Simulation summary

| Crystal | Space group | System | Theory | Remark | Result | experimental value |
|---|---|---|---|---|---|---|
| Fe5Co2MnNi2 | #123 | 6 GPa | GGA-PBE | - | DOS near EF (about ±0.2 eV) 1.193 states/eV per atom; spin polarization near the Fermi level -45.02 %; maximum local spin moment 2.718 Bohr magnetons | - |
| OsFeSb3As | Pm | - | GGA-PBEsol | - | formation energy from the elements -0.09 eV per atom | - |
| cubic tantalum(IV) carbide | - | -2% biaxial strain parallel to (001) | PET-OMat-S (machine-learned potential) | - | cell volume per atom 10.9 Å^3/atom | unstrained TaC (Fm-3m): volume 11.04 Å³/atom (diffraction) |
| AgCu3Ni2Sn2 | #38 | -1.5% biaxial strain parallel to (010) | optB86b-vdW | - | DOS near EF (about ±0.2 eV) 0.454 states/eV per atom | - |
| SnPbGa2P2As2 | #8 | - | GGA-PBEsol | - | mean distance between the gallium site and the 5 closest atoms 2.535 angstrom | - |
| In2Ga6Te3Se5 | P3m1 | +2.4% shear strain between [1-100] and [0001] | r2SCAN+D3(BJ) | - | strain-induced change in total energy 0.435 meV per atom; shear component of the stress tensor 0.199 GPa | - |
| K2CrF5 | #12 | - | r²SCAN | - | net spin moment 0.00 μ_B/atom | - |
| TiNbO4 | Pmn21 | - | GGA-PBEsol | - | longest O bond length in the first coordination shell 2.053 angstrom | - |
| ScAlGaN3 | #156 | - | GGA-PBEsol | - | formation energy from the elements -1.17 eV per atom | - |
| SnGeSi2O8 | #65 | - | MACE-MPA-0 (machine-learned potential) | - | compression modulus 231 GPa | - |
| ScCuTe2 | #156 | uniaxial strain ε = -2% along [11-20] | GGA-PBE | - | strain-induced change in total energy 2.169 meV per atom; σ (uniaxial, tension positive) -1.289 GPa | - |
| SnSi3CGe3 | #8 | -1.5% biaxial strain parallel to (001) | GGA-PBE | - | length of lattice vector a 7.631 angstrom; lattice parameter b 7.565 angstrom; cell length c 6.568 angstrom; density 4.595 g/cm³; average nearest-neighbor distance 2.149 angstrom; minimum first-shell distance around Ge 2.378 angstrom | - |
| ordered Sb2S0.5Se2.5 | - | atomically thin sheet | GGA-PBEsol | - | ionization potential 5.33 eV | - |
| BaSrHfSnO6 | #47 | +1.6% [010] uniaxial strain, lateral dimensions fixed | GGA-PBEsol | - | electron effective mass m* 0.34 m0 | - |
| ordered Sn0.125Si0.875 | #115 | in the unit cell of GeSi7 | GGA-PBE | - | calculated Eg (direct) 0.238 eV | - |
| Sn2LaTaO6 | #12 | - | revPBE | - | electron effective mass m* 0.42 m0 | - |
| ordered AlSe0.75S0.25 | #156 | +1.6% biaxial strain parallel to (0001) | PBE+D3(BJ) | - | cell volume per atom 24.2 Å^3/atom | - |
| Li2SrTa2O7 | I4/mmm | -1.2% biaxial strain in the (001) plane | SevenNet-l3i5 (machine-learned potential) | without LO-TO splitting | highest optical phonon frequency at Γ 759 cm^-1 | - |
| Ba2HfZrO6 | #123 | - | WC | - | formation energy from the elements -3.55 eV per atom | - |
| tin(II) oxide | #31 | +1% biaxial strain parallel to (010) | PBE+D3(BJ)+SOC | doubtful: it relaxed to a cell whose proportions differ from the given one's by over 8% | calculated electronic band gap 1.13 eV | unstrained SnO (P4/nmm): band gap 0.7 eV |
| TaNbS5 | #74 | 2 GPa | GGA-PBE | - | cell volume per atom 24.2 Å^3/atom | - |
| hafnium(IV) oxide | #137 | - | r²SCAN | - | lowest zone-center optical phonon frequency (negative if imaginary) 58.31 cm^-1 | - |
| Cs2Cd2Cl3Br3 | #25 | - | GGA-PBEsol | doubtful | harmonic average of the effective mass of holes over crystal directions 0.699 m0 | - |
| Co3Ni2Si10 | #71 | uniaxial strain ε = +2.4% along [100] | MS2 | - | cell volume per atom 12.7 Å^3/atom | - |
| Ag3Cd | Pnnm | -1% biaxial strain in the (100) plane | GGA-PBEsol | - | DOS near EF (about ±0.2 eV) 0.266 states/eV per atom; strain-induced change in total energy 1.839 meV per atom; avg. in-plane stress (+ = tension) -1.552 GPa | - |
| GaAl3O6 | R3 | +2.25% shear strain between [1-100] and [11-20] | HSE | doubtful: it includes the strain energy of another functional's geometry | strain-induced change in total energy 2.035 meV per atom | - |
| MgZnSn2O6 | Cm | - | MACE-MPA-0+D3(BJ) (machine-learned potential) | without LO-TO splitting | highest optical phonon frequency at Γ 647 cm^-1 | - |
| GST-124 | #160 | - | rev-vdW-DF2 | - | length of lattice vector a 4.283 angstrom; cell length c 41.19 angstrom; density 6.292 g/cm³; average nearest-neighbor distance 2.993 angstrom | GeSb2Te4 (stable, layered, R-3m): density 6.467 g/cm³ (calculated from lattice parameters) |
| Pt3Pd5Si8 | #8 | - | DFT-LDA | doubtful: it includes the strain energy of another functional's geometry | formation energy from the elements -0.66 eV per atom | - |
| CdHgSTe | P3m1 | -1% biaxial strain in the (0001) plane | PBE0 | doubtful: the run may have ended in a false, metastable or unconverged electronic or spin state | calculated electronic band gap 0.68 eV | - |
| ZnSc2O4 spinel | - | +1% biaxial strain parallel to (001) | rigid-ion Morse (force field) | - | cell volume per atom 12.0 Å^3/atom | - |
| TaReSe4 | #187 | 1 GPa | PBE+D3(BJ) | - | volume change -2.062 % | - |